KTlS2 (space group I4/mcm) was studied in an optimally tuned hybrid (PBE-based), where its tuned fraction of short-range exact exchange equals 25.2 % and its ⟨r²⟩ − ⟨r⟩² of the Wannier function used for tuning equals 2.02 Å². Within DFT (r2SCAN), FeAu(CN)3 (space group P-1) is found to have a mean atomic volume of 16.1 A^3/atom. Within r²SCAN+U+rVV10, MnTcI6 (space group P-62m) is found to have a mean atomic volume of 36.3 A^3/atom. EuRhAs (space group Pnma) was studied in DFT (r2SCAN), where its calculated density equals 9.22 g cm⁻³, its formation energy ΔE_cp relative to the most competing phases equals 57 meV/atom, its cohesion energy equals 4.49 eV per atom and its DOS at E_F equals 0.86 per eV per atom. Fe2OBr2F (space group P-1) was studied in r²SCAN+rVV10, where its net spin moment equals 0.00 μB/atom. CsNbI6 (space group C2/c) (gap: HSE06, wavelength: 589, thickness: 500) was studied in r²SCAN+rVV10 with independent particles and HSE06's gap, where its polarization anisotropy of the absorption onset equals 0.18 eV, its absorption coefficient at 589 nm equals 39.74 per μm, its photovoltaic efficiency limit for an absorber thickness of 500 nm equals 30.9 % and its IPA optical dielectric constant equals 8.21. NiWO4 (nickel(II) tungstate) (space group I41md) was studied in r²SCAN+U (remark: the magnetic order is undecided), where its largest atom-resolved magnetic moment equals 1.69 Bohr magnetons, its saturation magnetic polarisation J_s equals 0.36 T and its energy of the lowest non-ferromagnetic order relative to the ferromagnetic state equals 0.0 meV per magnetic atom. When NiWO4 (P2/c) is measured, the ordered moment is 2.25 μB (single crystal, for Ni, single-crystal neutron diffraction). Within r²SCAN+U, MgThO3 (space group Pnma) (spin-paired calculation) is found to have a shear modulus G of 84.2 GPa and a modulus of elasticity in tension of 213 GPa. NaCuV2O6 (space group Immm) was studied in DFT (r2SCAN), where its calculated density equals 4.94 g cm⁻³, its formation energy ΔE_cp relative to the most competing phases equals 72 meV/atom, its cohesion energy equals 5.27 eV per atom and its DOS at E_F equals 0.16 per eV per atom. CaSiO(OH)3Cl (space group P3) was studied in r²SCAN+rVV10, where its calculated density equals 2.55 g cm⁻³, its formation energy ΔE_cp relative to the most competing phases equals 183 meV/atom and its cohesion energy equals 4.70 eV per atom. Within DFT (r2SCAN), TaWB (space group P4/mbm) is found to have a mean atomic volume of 12.9 A^3/atom. Within r²SCAN+rVV10, RbTl2SbF6 (space group Cm) is found to have a computed energy gap of 3.77 eV. ReO3-type tungstic oxide was studied in DFT-PBE, where its calculated density equals 6.87 g cm⁻³ and its cohesion energy equals 6.57 eV per atom. Measurements on WO3 (P21/c) find a cohesive energy of 2439.8 kJ/mol (atomisation enthalpy at 298 K). Measurements on WO3 (monoclinic, P21/c) find a density of 7.2 g/cm³. TlLaSe2 (space group R-3m) was studied in r²SCAN+rVV10, where its calculated density equals 6.57 g cm⁻³, its formation energy ΔE_cp relative to the most competing phases equals -4 meV/atom and its cohesion energy equals 4.64 eV per atom. Within hybrid DFT (HSE06), Mo3S4 (space group R-3) is found to have a computed energy gap of 0.00 eV. Measurements on it find a band gap of 0 eV (Mo6PbS8 type, a metal, no gap). SrPbScOsO6 (space group Cm) was studied in DFT (r2SCAN), where its formation enthalpy equals -2.34 eV per atom.